First-principles data

vacancy-ordered double perovskite Cs₂ZrCl₆, V(Zr)×, periodic cell with 36 atoms by HSE => calculated largest gap near E_F 2.571 eV, calculated energy separation between the highest filled and lowest empty states 2.571 eV, cell spin magnetic moment 2 Bohr magnetons, maximum spin magnetic moment on a single atom 0.302 Bohr magnetons; vs observed: Cs2ZrCl6 (Fm-3m): optical gap = 4.77 eV (nanostructure, UV-visible absorption onset)
elpasolite-type K2LiFeF6 (space group Fm-3m) by r²SCAN+rVV10 => calculated largest gap near E_F 2.663 eV, calculated energy separation between the highest filled and lowest empty states 2.663 eV